First-principles data

Calculations on KAlTiO4 (space group R3) with r2SCANh yield a calculated least direct gap of 5.89 eV and a density of 2.44 g/cm³.
With r2SCAN+U, we obtain for Ca2Fe7O11 (calcium iron oxide) (space group P-1, No. 2) a calculated least direct gap of 0.62 eV.
Calculations on CuSe3Br (space group Pmna) with HSEsol yield a calculated least direct gap of 2.16 eV, a density of 5.09 g/cm³ and an energy above competing phases of 2 meV/atom.
Calculations on LuAlO3 (lutetium aluminum oxide) (space group C2/c, No. 15) with HSE06 yield a calculated least direct gap of 5.51 eV, a density of 6.76 g/cm³ and an energy above competing phases of 96 meV/atom. Measurements on LuAlO3 (Pnma) find a density of 8.4 g/cm³ (298 K, Ce-activated).
Calculations on Eu2SiO4 (space group C2/m, No. 12) with r2SCAN yield a calculated least direct gap of 0.40 eV. Experimentally, Eu2SiO4 (P21/c) has a band gap of 2.5 eV (295 K, optical absorption edge).
With HSE06, we obtain for CaLu2O4 (calcium lutetium oxide) (space group R3m, No. 160) a calculated least direct gap of 5.36 eV.
With HSE06, we obtain for CaSb2O4 (space group P4/mmm) a calculated least direct gap of 2.51 eV.
Calculations on K2GeAs2 (space group Ibam, No. 72) with PBE yield a calculated least direct gap of 0.91 eV.
Calculations on Lu4Nb2O11 (space group P2) with PBE yield a calculated least direct gap of 2.82 eV.
Calculations on NbMoSe4 (niobium molybdenum selenide) (space group Pm, No. 6) with r2SCAN+rVV10 yield a calculated least direct gap of 0.19 eV.
Calculations on Ga2Cs2GeSb4 (space group Ibam, No. 72) with r2SCAN yield a calculated least direct gap of 0.40 eV.
Calculations on Cs2HgThI6 (cesium mercury thorium iodide) (space group Fm-3m, No. 225) with HSEsol yield a calculated least direct gap of 2.58 eV, a density of 4.41 g/cm³ and an energy above competing phases of 115 meV/atom.